MS-PBEl predicts that Nb₂Co₂SiGe (space group P4̄m2, No. 115) (uniaxial strain ∥ [001]: -1.2%) has a mean atomic volume of 14.7 Å^3/atom.
DFT (LDA) gives cubic BaNbO₃ a mean atomic volume of 13.3 Å^3/atom. In experiments on BaNbO3 (Pm-3m), the volume is 13.18 Å³/atom (diffraction).
hybrid DFT (HSE06) gives AgNi2IO6 (space group R3) (+1% biaxial strain in the (0001) plane) (remark: not the ground state) a mean atomic volume of 11.8 Å^3/atom.
MACE-MPA-0 (machine-learned potential) predicts that Al8PAs3Sb4 (space group C2) (+1.5% uniaxial strain along [010]) has a mean atomic volume of 25.9 Å^3/atom.
DFT (PBEsol) predicts that magnesium cadmium zinc telluride (Mg₂CdZnTe₄) (space group I4̄2m, No. 121) (biaxially strained by +1% in the (001) plane) has a mean atomic volume of 32.4 Å^3/atom.
DFT (PBEsol) predicts that Mg4Ge3Se5Te2 (space group R3m) has a mean atomic volume of 22.4 Å^3/atom.
PET-OMAD-S (machine-learned potential) gives kesterite-type Cu₂ZnGeTe₄ (uniaxial strain ∥ [001]: +1.5%) a mean atomic volume of 26.9 Å^3/atom.
SevenNet-l3i5 (machine-learned potential) predicts that the Au-Ni-Sn compound Au₂NiSn (space group P4/mmm, No. 123) has a mean atomic volume of 17.5 Å^3/atom.
DFT (r2SCAN) gives the Mn-Co-Ni compound MnCoNi₁₄ (space group Amm2, No. 38) a mean atomic volume of 10.7 Å^3/atom.
revTPSS gives In₃NP₂ (space group P3m1, No. 156) (biaxially strained by +1.6% in the (0001) plane) a mean atomic volume of 22.8 Å^3/atom.
DFT (PBEsol) gives calcium nickel aluminum silicide (CaNi₂AlSi) (space group I4̄m2, No. 119) a mean atomic volume of 15.5 Å^3/atom.
DFT (r2SCAN) predicts that GeS₂ (space group I4̄2d, No. 122) has a mean atomic volume of 24.2 Å^3/atom. Experiment gives it a volume of 22.88 Å³/atom (diffraction).
DFT (r2SCAN) gives HfTi3C2Se2 (space group P3m1) a mean atomic volume of 14.1 Å^3/atom.
DFT (r2SCAN) gives the Zr-Cu-Zn compound ZrCu₄Zn (space group F4̄3m, No. 216) a mean atomic volume of 13.6 Å^3/atom.
r²SCAN+D3(BJ) predicts that In₂Si₄O₁₁ (space group P1̄, No. 2) has a mean atomic volume of 14.6 Å^3/atom.
MEAM (force field) predicts that the Co-Ni compound Co₇Ni₂ (space group P3̄1m, No. 162) has a mean atomic volume of 11.0 Å^3/atom.
TM gives the Cr-Pt compound CrPt₃ (space group I4/mmm, No. 139) (ferromagnetic alignment) a mean atomic volume of 14.4 Å^3/atom. In experiments on CrPt3 (Pm-3m), the volume is 14.52 Å³/atom (diffraction).
DFT (r2SCAN) predicts that VNbO4 (space group P-421m) has a mean atomic volume of 11.0 Å^3/atom.
DFT (LDA) gives silver titanium nitride (Ag₂TiN₂) (space group P3̄m1, No. 164) a mean atomic volume of 11.8 Å^3/atom.
vdW-DF3-opt2 predicts that Zr₂MoSiC₄ (space group P3m1, No. 156) has a mean atomic volume of 14.0 Å^3/atom.
hybrid DFT (HSE06) predicts that SrGa₂AsPO₇ (space group R3, No. 146) has a mean atomic volume of 16.0 Å^3/atom.
hybrid DFT (HSE06) gives magnesium chromium nitride (Mg₂CrN₃) (space group C2/c, No. 15) a mean atomic volume of 10.9 Å^3/atom.
DFT (r2SCAN) predicts that the Sr-Mg-Au-Al compound SrMg₂Au₂Al₂ (space group R3̄m, No. 166) has a mean atomic volume of 22.5 Å^3/atom.
DFT (PBEsol) predicts that iridium gallium oxide (IrGa₂O₆) (space group Pnnm, No. 58) (uniaxial strain ∥ [100]: -1%) has a mean atomic volume of 10.7 Å^3/atom.
DFT (PBEsol) predicts that MgGeBi₂ (space group P4/mmm, No. 123) has a mean atomic volume of 25.3 Å^3/atom.
DFT (r2SCAN) predicts that Cd₂HgSeTe₂ (space group Imm2, No. 44) has a mean atomic volume of 26.7 Å^3/atom.
DFT (PBEsol) gives Na2MnF4 (space group Fmmm) a mean atomic volume of 14.5 Å^3/atom.
OFR2 gives titanium platinum phosphide (TiPt₅P) (space group P4/mmm, No. 123) (biaxially strained by +3% in the (001) plane) a mean atomic volume of 15.5 Å^3/atom.
HISS+SOC gives W2B (space group I4/mcm) a mean atomic volume of 12.1 Å^3/atom. Experimentally, W2B (I4/mcm) has a volume of 12.26 Å³/atom (diffraction).
PET-OMat-S+D3(BJ) (machine-learned potential) gives OsCl4 (space group Cmmm) (+2% biaxial strain in the (001) plane) a mean atomic volume of 24.2 Å^3/atom.
DFT (r2SCAN) gives lithium lutetium sulfide (LiLuS₂) (space group R3̄m, No. 166) (biaxially strained by -1.5% in the (0001) plane) a mean atomic volume of 19.0 Å^3/atom.
SOGGA gives SrTaB4 (space group P6/mmm) a mean atomic volume of 10.8 Å^3/atom.